Simulation summary

| Formula | Symmetry | Case | measured | Theory | Remark | Result |
|---|---|---|---|---|---|---|
| TaNb2N3 | Cm | - | - | LAK | - | electronic density of states near the Fermi level (within about 0.2 eV) 0.036 states/eV per atom |
| TiTaNbC3 | I4mm | - | - | r²SCAN+rVV10 | - | electronic density of states near the Fermi level (within about 0.2 eV) 0.317 states/eV per atom |
| CaF2-type NiSi2 | - | at 3 GPa | - | RPBE | - | electronic density of states near the Fermi level (within about 0.2 eV) 0.287 states/eV per atom; average vF 6.603 10⁵ m/s |
| ScVSiGe | Pmc21 | - | - | PBE | - | electronic density of states near the Fermi level (within about 0.2 eV) 0.401 states/eV per atom |
| TaWSe4 | - | nanosheet, ε_biax = +2.25% in plane | - | PBE | - | electronic density of states near the Fermi level (within about 0.2 eV) 0.488 states/eV per atom |
| CrNbTe4 | Cmmm | - | - | PBE | - | electronic density of states near the Fermi level (within about 0.2 eV) 0.674 states/eV per atom; near-EF spin polarization 20.04 %; largest atomic spin magnetic moment 2.604 Bohr magnetons |
| CeNi4Al | Cmmm | in the unit cell of CeNi4Si | - | rSCAN | doubtful | electronic density of states near the Fermi level (within about 0.2 eV) 0.927 states/eV per atom |
| NiMn | R-3m | - | - | LDA | doubtful | electronic density of states near the Fermi level (within about 0.2 eV) 1.613 states/eV per atom; average vF 2.860 10⁵ m/s |
| NbMoS3Se | - | nanosheet, ε_biax = +0.5% in plane | - | AM05 | - | electronic density of states near the Fermi level (within about 0.2 eV) 0.553 states/eV per atom |
| PtPdGeSi | P21/m | (100) biaxial strain, ε = -1% | - | PBE | - | electronic density of states near the Fermi level (within about 0.2 eV) 0.261 states/eV per atom |
| FeAu3 | Pm-3m | - | FeAu3 (alloy, Fm-3m): ordered moment 3 μB (for Fe, SQUID magnetometry) | r2SCAN | not the ground state | electronic density of states near the Fermi level (within about 0.2 eV) 1.160 states/eV per atom; near-EF spin polarization -75.02 %; largest atomic spin magnetic moment 3.274 Bohr magnetons |
| rock-salt InSe | Fm-3m | - | - | r2SCAN | - | electronic density of states near the Fermi level (within about 0.2 eV) 0.484 states/eV per atom; average vF 8.415 10⁵ m/s |